First-principles data

Mg2SnTe4 (I-42m) was studied in optPBE-vdW, where its lowest optical phonon at the zone centre (negative if imaginary) equals 49.19 cm⁻¹.
TlNiInF$_6$ (No. 149) was studied in GGA-PBEsol, where its elastic constant C44 equals 12.61 GPa, its largest spin moment on one atom equals 1.687 μB, its Poisson's ratio (Hill average) equals 0.343, its longitudinal speed of sound in a polycrystal equals 3.188 km/s, its transverse speed of sound in a polycrystal equals 1.558 km/s and its elastic Debye temperature equals 202.6 K.
Li2Sn3PbTe6 (C2/m) was studied in r²SCAN, where its calculated band gap equals 0.00 eV.
Within PBEsol+D3(BJ), C5H6N2O4 (P-1) (at 6 GPa) is found to have a calculated smallest direct gap of 3.007 eV.
Ag3CuSe2 (R32) (-0.5% biaxial strain in the (11-20) plane) was studied in BEEF-vdW, where its calculated band gap equals 0.00 eV.
Within optB88-vdW, PtCu$_{15}$ (No. 187) (remark: doubtful: it includes the strain energy of another functional's geometry) is found to have a formation energy of 0.00 eV per atom.
Within GGA-PBEsol, MnIr$_3$Al$_2$ (No. 164) (at 15 GPa) is found to have a lattice constant a of 4.160 Å, a lattice constant c of 5.097 Å, a density of 14.90 g/cm³, a mean distance to the nearest neighbour of 2.538 Å, a shortest distance from Mn to its first shell of neighbours of 2.548 Å and a longest distance from Mn to its first shell of neighbours of 2.554 Å.
Co3IrNi4 (P4/mmm) was studied in r²SCAN, where its formation energy equals 0.04 eV per atom.
Within GGA-PBEsol, Ta$_6$HgAu (No. 123) is found to have a density of states within about 0.4 eV of the Fermi level of 0.803 states/eV per atom.
Within rev-vdW-DF2, Ca2Ir3As4 (P4mm) (-1.5% uniaxial strain along [001]) is found to have a calculated band gap of 0.00 eV.
Within MACE-MPA-0 (machine-learned potential), Li2MoF6 (P312) is found to have a volume of 12.3 Å³ per atom. As measured, Li2MoF6 (P42/mnm) has a volume of 11.21 Å³/atom (diffraction).
Within HSE, SnClI (Pnma) is found to have a calculated band gap of 3.12 eV.
barium chromate (BaCrO$_4$) (No. 88) (-1% uniaxial strain along [100]) was studied in r²SCAN, where its volume equals 15.7 Å³ per atom. In the lab, unstrained BaCrO4 (Pnma) shows a volume of 15.38 Å³/atom (diffraction).
TaFe$_2$P$_2$ (No. 164) was studied in HSE (remark: doubtful: it includes the strain energy of another functional's geometry), where its formation energy equals -0.11 eV per atom.
Cd6SnSSe6 (R3m) was studied in LDA (remark: doubtful: it includes the strain energy of another functional's geometry), where its formation energy equals -0.46 eV per atom.
Within GW (G0W0 from r2SCAN), Ba$_3$ZnP$_2$O (No. 123) is found to have a calculated band gap of 1.40 eV.